Simulation summary

crystal, space group, case, method, remark, magnetization M [μB/atom], expt.
rhombohedral F6IrZn, "R-3, no. 148", -, r2SCAN, -, 0.12, -
tetragonal Cu2MnNi, "I4/mmm, no. 139", cell parameters taken from MnPtCu2, r2SCAN, -, 1.13, -
tetragonal CoCu5, "P4/mmm, no. 123", -, PBEsol, -, 0.27, -
tetragonal Co2FeNPd, "P4/mmm, no. 123", strained +3.38% in shear between [110] and [001], LDA, -, 1.16, -
Cu2Co, P-3m1, -, LDA, -, 0.42, -
orthorhombic MnPd5, "Cmmm, no. 65", -, r²SCAN+rVV10, -, 0.93, -
Sr2MnO3, Immm, -, r2SCAN, -, 0.59, -
ZrVSe2Te2, P2/m, on the lattice of ZrHfSe2Te2, rVV10, -, 0.20, -
tetragonal Ir5Mn2RuV4, "I4/mmm, no. 139", -, HSE06, doubtful: it relaxed to a cell whose proportions differ from the given one's by over 8%, 1.25, -
monoclinic MoSe6Sn2, "C2/m, no. 12", -, HSE06, -, 0.22, -
tetragonal Ba2CaEuMg2, "I4/mmm, no. 139", -, AM05+U, not the ground state, 1.28, -
rhombohedral Gd2O3, "R-3c, no. 167", -, TASK, -, 2.80, -
triclinic AlCa2CoO5, "P1, no. 1", -, HSEsol, not the ground state, 0.33, -
orthorhombic Ga4Lu2Mn3Ni, "C222, no. 21", -, v2-sregTM, not the ground state, 0.77, -
tetragonal Li2MnSe4Sn, "I-4, no. 82", (001)-plane biaxial strain: +1.5%, r2SCAN, -, 0.00, -
Mg2MnHgTe4, P3m1, on the lattice of Mg2CdHgTe4, r²SCAN+rVV10, -, 0.62, -
hexagonal MnO, "P6_3mc, no. 186", cell parameters taken from CdO, LDA, -, 2.50, -
tetragonal DySc4, "I4/mmm, no. 139", -, PBEsol, -, 0.97, -
monoclinic Cu2NiO4Si, "P2/m, no. 10", +1.6% axial strain along [001] at fixed cross-section, AM05+U, -, 0.25, -
orthorhombic AlCr2Fe, "Pmmm, no. 47", (001)-plane biaxial strain: +1.2%, SCAN+rVV10, doubtful, 0.37, -
orthorhombic AlCo6In2Zr3, "Immm, no. 71", -, r2SCAN, -, 0.26, -
FeMn4, I4/m, -, PBEsol, -, 0.00, -
rhombohedral AsCdNU, "R-3m, no. 166", -, PBEsol, -, 0.25, -
tetragonal CoPt, "P4/nmm, no. 129", -, MS-PBEl, -, 1.10, CoPt (P4/mmm): net moment 1.2 μB/atom